{"compound": "trigonal TiMo2Se6", "space_group": "P3m1", "system": "biaxially strained by -1.5% in the (0001) plane", "method": "HSE06+D3(BJ)", "volume per atom [Å^3/atom]": 18.8}
{"compound": "monoclinic Nb2Ta", "space_group": "C2/m", "system": "ε_[100] = +1.5%, uniaxial", "method": "LDA", "volume per atom [Å^3/atom]": 17.2}
{"compound": "monoclinic Pd4AuIn", "space_group": "C2/m", "system": "at 12 GPa", "method": "PET-MAD-S 1.6 (machine-learned potential)", "volume per atom [Å^3/atom]": 15.0}
{"compound": "Ba2Al3Ag", "space_group": "R-3m", "method": "GGA-PBEsol", "volume per atom [Å^3/atom]": 24.6}
{"compound": "monoclinic Y2Co2CSi2", "space_group": "C2/m", "system": "at 1.5 GPa", "method": "PET-OMat-S (machine-learned potential)", "volume per atom [Å^3/atom]": 15.1}
{"compound": "NaBiTi2O6", "space_group": "P4mm", "method": "LDA", "remark": "doubtful: it relaxed to a cell whose proportions differ from the given one's by over 8%", "volume per atom [Å^3/atom]": 11.7}
{"compound": "trigonal SrRuTeO6", "space_group": "P312", "system": "ε_[0001] = -0.8%, uniaxial", "method": "BEEF-vdW", "volume per atom [Å^3/atom]": 14.7}
{"compound": "monoclinic ZrSn2S4Se2", "space_group": "Cm", "system": "biaxially strained by -0.75% in the (010) plane", "method": "PET-OMat-S+D3(BJ) (machine-learned potential)", "volume per atom [Å^3/atom]": 23.3}
{"compound": "Ba2MgIn3", "space_group": "Cm", "system": "at 1.5 GPa", "method": "MACE-MPA-0 (machine-learned potential)", "volume per atom [Å^3/atom]": 31.6}
{"compound": "monoclinic Ag4Au4Se3S", "space_group": "Cm", "method": "HSE06", "volume per atom [Å^3/atom]": 26.6}
{"compound": "hexagonal PtSn", "system": "biaxially strained by +0.8% in the (11-20) plane", "method": "GGA-PBEsol", "volume per atom [Å^3/atom]": 20.1, "experimental value": "unstrained PtSn (P63/mmc): volume 19.81 Å³/atom (diffraction)"}
{"compound": "tetragonal Ba2SrCa", "space_group": "P4mm", "method": "GGA-PBEsol", "volume per atom [Å^3/atom]": 51.8}
{"compound": "rhombohedral Sn2Si2Ge", "space_group": "R3m", "method": "GFN1-xTB (tight binding)", "volume per atom [Å^3/atom]": 26.5}
{"compound": "monoclinic Ag3Tl3Te5Se", "space_group": "Cm", "method": "HSE06", "volume per atom [Å^3/atom]": 27.2}
{"compound": "C49 ZrSi2", "system": "at 6 GPa", "method": "HSE06", "volume per atom [Å^3/atom]": 15.9, "experimental value": "ZrSi2 (Cmcm) at ambient pressure: volume 16.79 Å³/atom (diffraction)"}
{"compound": "rhombohedral KZn4P3", "space_group": "R-3m", "method": "HSE06", "volume per atom [Å^3/atom]": 20.3, "experimental value": "volume 20.19 Å³/atom (200 K, diffraction)"}